Calculated properties

compound; space group; system; method; remark; highest phonon wavenumber at q = 0 (without LO–TO splitting) [cm⁻¹]; lab value
Cr2FeAl; Pmmm; +2.4% biaxial strain in the (001) plane, other dimensions held; PBEsol; "doubtful; without LO-TO splitting"; 420; -
ordered LiCl0.5Br0.5; P-4m2, #115; -; r2SCAN; without LO-TO splitting; 383; -
SrNiGeZn2; Cmcm, #63; -; HSE06; without LO-TO splitting; 242; -
Rb3LaCl6; R-3, #148; -; HSE06; without LO-TO splitting; 246; -
PtRu3; Pm-3m, #221; -; HSE06; without LO-TO splitting; 193; -
LuBrI2; P2_1/m, #11; -; PET-OMat-S (machine-learned potential); "doubtful: it relaxed to a cell whose proportions differ from the given one's by over 8%; without LO-TO splitting"; 159; -
Ag2InSnSb2; R3m; -; HSE06; without LO-TO splitting; 133; -
A-type Y2O3; P-3m1; -; SevenNet-0 (machine-learned potential); without LO-TO splitting; 474; Y2O3 (Ia-3): highest zone-centre phonon = 592 cm⁻¹ (powder, Raman)
La2MgZnN; P4/mmm; at 4.5 GPa; HSE06; without LO-TO splitting; 581; -
D019 Fe3Ga; -; ε_biax = -0.8% in the (10-10) plane; PBEsol; without LO-TO splitting; 316; -
InSbS3; C2/m, #12; +1% biaxial strain parallel to (100), zero out-of-plane strain; rVV10; without LO-TO splitting; 291; -
Ag3NiAl4; P4/mmm, #123; -; r2SCAN; without LO-TO splitting; 335; -